DFT results

VFeLiF6 (space group P42nm) | DFT-r2SCAN | net magnetization: 0.0 μ_B/atom
α-quartz silica, (0001) in-plane biaxial strain of -3% | BKS (force field) (remark: without LO-TO splitting) | highest-frequency Γ mode without LO–TO splitting: 1230 cm⁻¹ [measured: unstrained SiO2 (P3221): highest zone-centre phonon 1157 cm⁻¹ (1.5 K, infrared reflectivity fit)]
BaFe2HfO6 (space group R3) | DFT-PBEsol (remark: doubtful) | harmonic average of the effective mass of holes over crystal directions: 2.070 m_e
AgAlSSe (space group Cc) | DFT-PBEsol | electron band mass: 0.16 m_e
PtCo (space group P4/mmm), using the PdPt cell parameters | DFT-PBE | near-Fermi-level density of states (DOS, window half-width ≈ 0.2 eV): 1.223 states/eV per atom | Fermi-surface average of vF: 3.345 10⁵ m/s | DOS spin polarization near EF: -67.89 % | maximum local spin moment: 2.028 μ_B [measured: PtCo (P4/mmm): ordered moment 1.7 μB (for Co, on a powder)]
MnTl4F7 (space group I-4m2) | PBE+U | average volume per atom: 25 A^3/atom
MoWTaS6, free-standing 2D crystal, isotropic in-plane strain of +2.4% | DFT-r2SCAN | near-Fermi-level density of states (DOS, window half-width ≈ 0.2 eV): 0.228 states/eV per atom | strain-induced change in total energy: 18.36 meV atom⁻¹ | mean in-plane 2D stress (positive = tensile): 3.827 N/m
Ti2CS2 (space group I4/mmm), at 6 GPa | PBE+D3(BJ) | average volume per atom: 15 A^3/atom
AlW4Zr2Ta (space group P4/mmm) | MACE-MPA-0 (machine-learned potential) | VRH shear modulus G: 41.69 GPa | Hill Young's modulus EH: 116.3 GPa | elastic tensor component C11: 255.7 GPa | elastic tensor component C12: 145.4 GPa | elastic tensor component C13: 160.3 GPa | elastic tensor component C33: 220.7 GPa
BaO (barium oxide) (space group P63/mmc) | DFT (LDA) | energy difference ΔE vs. the rock salt (B1) structure: 50.72 meV atom⁻¹
Al2GaYN4 (space group P-42m) | DFT-PBEsol | harmonic average of the effective mass of holes over crystal directions: 1.596 m_e | VRH shear modulus G: 58.73 GPa | Hill Young's modulus EH: 157.5 GPa | elastic tensor component C11: 215.8 GPa | elastic tensor component C12: 137.2 GPa
NbHf2FeO8 (space group Cmm2) | DFT (LDA) | maximum local spin moment: 3.905 μ_B
Ni6FeMn (space group P4/mmm), (001) in-plane biaxial strain of +0.5% | SCAN | net magnetization: 1.4 μ_B/atom
ZnAg (space group R-3m) | DFT-PBEsol | ρ_calc: 9.355 g/cc | mean nearest-neighbor separation: 2.746 Å | a: 2.838 Å | lattice parameter c: 13.22 Å | shortest interatomic distance involving Ag: 2.746 Å
InI (indium(I) iodide) (space group Cmcm), -1.6% uniaxial strain parallel to [010] | PET-OMat-S+D3(BJ) (machine-learned potential) | strain-induced change in total energy: 0.981 meV atom⁻¹ | uniaxial stress σ (positive in tension): -0.556 GPa
TaMg7 (space group Fm-3m), +1% uniaxial strain parallel to [001] | DFT-PBE | strain-induced change in total energy: 0.231 meV atom⁻¹ | uniaxial stress σ (positive in tension): 0.374 GPa